HSE06 gives AgMgCuS2 (Pccm) (at 1.5 GPa) a V/N of 20 Å³ per atom.
When CdSe (P63mc) is measured, the volume is 28.05 Å³/atom (diffraction). r2SCAN gives hexagonal cadmium selenide a V/N of 29 Å³ per atom.
r2SCAN predicts that ordered Ba0.5Sr0.5F (R-3m) (-1.5% biaxial strain in the (0001) plane) has a V/N of 28 Å³ per atom.
PBEsol+D3(BJ) predicts that PNO (Cc) has a V/N of 12 Å³ per atom.
PBEsol predicts that NbWAlCu (Pmm2) has a V/N of 15 Å³ per atom.
GFN1-xTB (tight binding) gives ordered Si0.625Ge0.375 (Cm) a V/N of 23 Å³ per atom.
r2SCAN gives ordered In1.5Al0.5O3 (P-6m2) (-0.8% uniaxial strain along [11-20]) a V/N of 12 Å³ per atom.
In experiments on unstrained Bi2Te3 (R-3m), the volume is 33.87 Å³/atom (diffraction). r²SCAN+D3(BJ) gives rhombohedral Bi2Te3 (R-3m) (+3% uniaxial strain along [11-20]) a V/N of 35 Å³ per atom.